Crystal	Symmetry	Case	measured	Functional	Remark	Calculated band gap [eV]
1T-platinum diselenide	P-3m1	ε_biax = -4.5% in the (0001) plane	PtSe2 (1T, P-3m1): band gap = 0.62 eV (film, bilayer, scanning tunneling spectroscopy)	rev-vdW-DF2	doubtful: it relaxed to a cell whose proportions differ from the given one's by over 8%	0.11
hafnium oxide	P42/nmc	under biaxial strain of -1.5% in the (001) plane, other dimensions fixed	unstrained HfO2 (monoclinic, P21/c): band gap = 5.31 eV (powder, 300 K, diffuse reflectance)	GGA-PBE	-	4.56
PbBrI	P3m1	ε_biax = -0.8% in the (0001) plane	-	r2SCANh	-	3.30
laffittite (HgAgAsS3)	-	under biaxial strain of -4.5% in the (001) plane, other dimensions fixed	unstrained HgAgAsS3 (Cc): optical gap = 1.9 eV (at an unstated temperature)	HSE06@PBE	-	1.95
Sr2ZrPbO6	P4/mmm	on the lattice of Sr2TiPbO6	-	HSE06	-	2.27
hafnium germanate	P-4m2	-	-	HSE06@PBE	-	2.37
Re2Mo2S7Se	P3m1	-	-	optB88-vdW	-	0.00
ZnCd2SeTe2	P3m1	under biaxial strain of +1.5% in the (0001) plane, other dimensions fixed	-	GGA-PBE	-	0.35
ScGaCu2O4	P-3m1	in the Cu2GaAlO4 lattice	-	MS2	-	1.42
RbAlPBr	Cc	+1% biaxial strain in the (100) plane	-	HSE06	-	2.87
sodium hexachlorostannate	Fm-3m	-	-	r2SCAN0	-	4.63
Fe4P	Pm-3m	-	-	PW91	-	0.00
La2Ag4TlCd	P4/mmm	-	-	optB88-vdW	-	0.00
SnMoTe4	P-6m2	-	-	LDA (VWN)	-	0.00
W2CdZnO8	P2	under uniaxial strain of +1.6% in the [100] direction, other dimensions fixed	-	r²SCAN	-	3.38
AlGa3O6	R32	R32 atomic arrangement with 50% mixed pairs	Al0.5Ga1.5O3 (alloy, monoclinic beta, C2/m): band gap = 5.15 eV (film, XPS energy loss onset)	GGA-PBE	-	2.96